First-principles data

Crystal & Symmetry & Case & Method & Result & experiment \\
\hline
NiCu$_{4}$ & R$\bar{3}$m & -2.4% uniaxial deformation along [0001] & DFT-PBEsol & a 2.511 Å; c-axis lattice parameter 29.99 Å; theoretical density 9.517 g/cm³; average nearest-neighbor distance ⟨d$_{NN}$⟩ 2.462 Å; minimum first-shell coordination distance d$_{min}$ of Ni 2.448 Å; longest center-to-vertex distance in the Ni coordination polyhedron 2.511 Å & - \\
InGa$_{2}$P$_{3}$ & Imm2 & - & DFT-PBEsol & a 3.936 Å; b lattice parameter 11.83 Å; c-axis lattice parameter 5.596 Å; theoretical density 4.425 g/cm³; average nearest-neighbor distance ⟨d$_{NN}$⟩ 2.381 Å & - \\
tetragonal lanthanum carbide & I4/mmm & - & DFT-r2SCAN & a 3.951 Å; c-axis lattice parameter 6.570 Å; theoretical density 5.276 g/cm³; average nearest-neighbor distance ⟨d$_{NN}$⟩ 1.740 Å & a = 3.94, c = 6.572 Å (body-centred tetragonal), density 5290 kg/m³ (CaC2 type) \\
LiVSi$_{2}$O$_{6}$ & C2/c & - & PBE+U & a 9.776 Å; b lattice parameter 8.746 Å; c-axis lattice parameter 5.386 Å; lattice angle β of the conventional cell 109.9 ° & a = 9.63, b = 8.585, c = 5.308 Å (single crystal, 293 K, single-crystal X-ray diffraction, on the paper's own axes) \\
TiW & P3m1 & - & DFT-r2SCAN & a 2.929 Å; c-axis lattice parameter 13.47 Å; theoretical density 11.53 g/cm³; average nearest-neighbor distance ⟨d$_{NN}$⟩ 2.772 Å & - \\
W2Mo2Se3Te5 & Pm & -0.75% biaxial strain in the (001) plane & r²SCAN+D3(BJ) & a 6.095 Å; b lattice parameter 3.394 Å; c-axis lattice parameter 13.84 Å; theoretical density 8.323 g/cm³; average nearest-neighbor distance ⟨d$_{NN}$⟩ 2.642 Å; minimum first-shell coordination distance d$_{min}$ of Mo 2.522 Å & - \\
Pt$_{3}$Ni$_{12}$Al & P4/mmm & - & DFT-PBE & a 3.629 Å; c-axis lattice parameter 14.46 Å & - \\
Sc2Hf3C4N & R3m & - & DFT-PBEsol & a 3.240 Å; c-axis lattice parameter 39.89 Å; theoretical density 9.442 g/cm³; average nearest-neighbor distance ⟨d$_{NN}$⟩ 2.280 Å & - \\
TiTaWMo & Cmm2 & ε$_{biax}$ = -0.8% in the (010) plane & DFT (LDA) & a 3.142 Å; b lattice parameter 4.560 Å; c-axis lattice parameter 8.691 Å; theoretical density 13.57 g/cm³; average nearest-neighbor distance ⟨d$_{NN}$⟩ 2.652 Å; minimum first-shell coordination distance d$_{min}$ of Ta 2.705 Å & - \\
Ti2SiGe & Pmmm & - & DFT-PBE & a 3.661 Å; b lattice parameter 3.788 Å; c-axis lattice parameter 4.457 Å; theoretical density 5.277 g/cm³; average nearest-neighbor distance ⟨d$_{NN}$⟩ 2.634 Å; minimum first-shell coordination distance d$_{min}$ of Si 2.634 Å & - \\
CdZnTe2 & R3m & -1% uniaxial strain along [11-20] & DFT-PBE & a 4.520 Å; c-axis lattice parameter 22.32 Å; theoretical density 5.500 g/cm³; average nearest-neighbor distance ⟨d$_{NN}$⟩ 2.723 Å; minimum first-shell coordination distance d$_{min}$ of Te 2.673 Å; longest center-to-vertex distance in the Te coordination polyhedron 2.852 Å & - \\
PbSnSe$_{2}$ & R$\bar{3}$m & - & DFT-PBEsol & a 4.260 Å; c-axis lattice parameter 20.89 Å; theoretical density 7.343 g/cm³; average nearest-neighbor distance ⟨d$_{NN}$⟩ 2.997 Å; minimum first-shell coordination distance d$_{min}$ of Pb 3.047 Å; longest center-to-vertex distance in the Pb coordination polyhedron 3.047 Å & - \\